formula  space group  case  measured  functional  cell volume per atom [Å3/atom]
ZrTe3O8  Ia-3  -  volume = 15.06 Å³/atom (293 K, diffraction)  DFT-r2SCAN  15.4
Ni₀.₃₇₅Mg₀.₆₂₅O  No. 225  randomly mixed alloy  -  r²SCAN+U  9.2